Computed values

According to r2SCAN, BaNiCuSb2 (I-4m2) has a lightness in the CIE L*a*b* color space of 70, a redness (a*) of 4, a b* coordinate in CIELAB colour space of 5 and a C* value in CIELAB color space of 6.
At the r2SCAN level, Sc2Pd5Au (Pbam) shows a formation energy per atom of -0.9 eV atom⁻¹.
At the r2SCAN level, calcium carbonate (CaCO3) (P-1) shows a V_zz at the Ca nucleus of -1.48 ×10²¹ V/m², an asymmetry parameter of the electric field gradient at Ca of 0.94, a magnitude of the Ca quadrupole coupling constant of 1.46 MHz, a maximum calcium nuclear quadrupole resonance (NQR) frequency of 0.283 MHz, a V_zz at the C nucleus of 3.14 ×10²¹ V/m² and an asymmetry parameter of the electric field gradient at C of 0.08. Measurements on CaCO3 (Pnma) find a quadrupole coupling of 0.25 MHz (for Ca, give or take 0.05, for ⁴³Ca, by solid-state nuclear magnetic resonance, on powdered pearl and coral).
At the r²SCAN+U+rVV10 level, K3MnBr5 (I4/mcm) shows a mean atoms-in-molecules (AIM) charge on K of 0.86 e, a mean atoms-in-molecules (AIM) charge on Mn of 1.29 e and a mean atoms-in-molecules (AIM) charge on Br of -0.77 e.
According to r²SCAN+U, K2RhPu3O12 (P1) has an opposite-spin valence band edge below the VBM of 0.22 eV and an E_CBM(opposite spin) − E_CBM of 0.43 eV.
At the HSE06 level, ordered Ag2Se0.5S0.5 (P4mm) shows a theoretical E_gap of 1.2 eV.
At the r²SCAN+rVV10 level, TlCu2Br2Cl (Cmcm) shows a formation energy per atom of -0.6 eV atom⁻¹.
According to r2SCAN, potassium pentadecaphosphide (KP15) (P-1) has a non-SOC r2SCAN band gap of 1.49 eV. Experimentally, KP15 (P-1) has a band gap of 1.8 eV (single crystal, photoluminescence band peak).
At the r²SCAN+rVV10 level, C8H16HgN6S2 (C2/c) shows an electron effective mass of 1.90 m₀.
According to r2SCAN, Sc2TiRu5Si2 (P4/mbm) has a V_zz at the Sc nucleus of -2.48 ×10²¹ V/m², an asymmetry parameter of the electric field gradient at Sc of 0.78, a magnitude of the Sc quadrupole coupling constant of 13.2 MHz, a maximum scandium nuclear quadrupole resonance (NQR) frequency of 2.64 MHz, a V_zz at the Ti nucleus of -0.89 ×10²¹ V/m² and an asymmetry parameter of the electric field gradient at Ti of 0.00.
According to r2SCAN, Rb2NiCrS4 (Fddd) has a site-averaged Ni spin moment m_s in atom-centred spheres of 0.31 Bohr magnetons and a site-averaged Cr spin moment m_s in atom-centred spheres of 0.39 Bohr magnetons.
At the r2SCAN level, LYBO (Li6Y(BO3)3) (P21/c) shows an average Bader volume of Li of 3.1 Å^3, an average Bader volume of Y of 12.0 Å^3, an average Bader volume of B of 1.7 Å^3 and an average Bader volume of O of 16.8 Å^3.
At the r2SCAN level, Sr2AgBiO6 (P21/c) shows a modulus of elasticity in shear of 29.4 GPa, an elastic modulus (E) of 79.2 GPa, a Poisson coefficient of 0.35, a theoretical density of 6.52 g/cc, a bulk modulus (K) of 74.7 GPa and a universal anisotropy index A^U of 6.9.
According to r²SCAN+rVV10, C8H16CdCl4N6O2 (P-1) has an average Bader volume of Cd of 17.7 Å^3, an average Bader volume of C of 6.9 Å^3, an average Bader volume of O of 17.8 Å^3, an average Bader volume of N of 14.1 Å^3, an average Bader volume of H of 4.9 Å^3 and an average Bader volume of Cl of 33.3 Å^3.
At the r²SCAN + SOC level, thallium bismuth disulfide (TlBiS2) (R-3m) shows a valence-band spin splitting Δ_v of 0.00 meV, a coefficient α of the SOC-induced valence-band spin splitting of 0.00 eV Å, a spin splitting of the conduction band of 0.00 meV and a spin-splitting strength α in the conduction band of 0.00 eV Å.
According to HSE06, C10H10Br2Cl4N2O2U (C2/m) has a theoretical direct gap E_g^dir of 4.32 eV, a bandgap calculated with spin–orbit coupling (SOC) of 3.98 eV and a theoretical minimum direct band gap with spin-orbit coupling of 4.02 eV.